First-principles data

Task: estimate the LDA result for Ag2Hg2SiSe3S2 (#1).
Answer: net magnetic moment 0.0 μB/atom

Task: estimate the r2SCAN, for its lowest face result for W2ReSi6 (Fmmm).
Answer: surface energy 1.63 J/m² and work function 5.10 eV

Task: estimate the r²SCAN result for zinc-blende cobalt mononitride.
Answer: density 6.30 g/cm³, energy above competing phases 119 meV/atom, cohesive energy 4.65 eV/atom and states at Fermi level 0.47 per eV per atom

Q: What does r²SCAN give for PbSi2O5 (#62)?
A: The volume is 16 Å³/atom.

Q: What does r²SCAN give for Y2CoCuGa2 (Pmc21)?
A: The volume is 19 Å³/atom.

Task: estimate the r2SCAN+rVV10 result for silver vanadium sulfide (Ag3VS4) (#121).
Answer: volume 22 Å³/atom

Task: estimate the r2SCAN+rVV10 result for Zn2(OH)3Cl (#62).
Answer: volume 11 Å³/atom

Task: estimate the r2SCAN+rVV10 result for bismuth selenide (Bi10Se3) (#166).
Answer: density 8.94 g/cm³, energy above competing phases 14 meV/atom, cohesive energy 2.74 eV/atom and states at Fermi level 0.10 per eV per atom

Task: estimate the r²SCAN result for the Ta-Ni compound TaNi5 (#216).
Answer: density 11.37 g/cm³, cohesive energy 5.41 eV/atom and states at Fermi level 0.682 per eV per atom

Q: What does LDA give for mercury(II) telluride (HgTe) (#216)?
A: The bulk modulus is 47 GPa.
As measured, it has a bulk modulus of 44 GPa (zincblende).

Q: What does r²SCAN give for CrB-type HfAl (Cmcm)?
A: The formation energy is -0.5 eV/atom.
In experiments on it, the formation enthalpy is -79.79 kJ/mol (direct synthesis calorimetry).

Task: estimate the r²SCAN result for the (112) surface of Pt-Au-In compound Pt4Au3In (#123).
Answer: surface energy 1.2 J/m2